Computed values

Compound & Space group & System & Theory & Remark & Result & lab value \\
\hline
Sb₂Se₂Te & - & nanosheet & hybrid DFT (HSE06) & doubtful & electron affinity 4.3 eV & - \\
tetragonal AgInCr₂O₈ & I4̄, no. 82 & - & PBEsol+U & doubtful & directionally averaged hole effective mass (harmonic mean) 2.272 mₑ & - \\
orthorhombic Ga₆NP₅ & C222, no. 21 & -1.2% biaxial strain parallel to (001) & HSE06@PBE & - & computed min. direct gap 1.526 eV & - \\
ZB InP & - & - & DFT (r2SCAN) & - & computed min. direct gap 1.020 eV & band gap 1.35 eV (300 K) \\
rhombohedral Lu₂O₃ & R3̄c, no. 167 & lattice parameters set to In₂O₃ values & DFT-PBE & - & mean nearest-neighbor separation 2.164 Å; average distance from the Lu site to its 6 nearest neighbors 2.223 Å & - \\
monoclinic Sc₄AlInN₆ & C2/m, no. 12 & - & DFT (LDA) & doubtful: it includes the strain energy of another functional's geometry & formation energy per atom -1.8 eV atom⁻¹ & - \\
NaCl-type SnP & - & uniaxial [001] strain of +3% & DFT-PBEsol & without LO-TO splitting & highest optical phonon frequency at Γ 159 cm-1 & - \\
stishovite (SiO2) & P42/mnm & +1.5% shear strain between [110] and [001] & HSE06@PBE & - & computed band gap E_g 7.5 eV & unstrained SiO2 (P42/mnm): optical gap 8.75 eV (single crystal, 290 K, optical absorption threshold) \\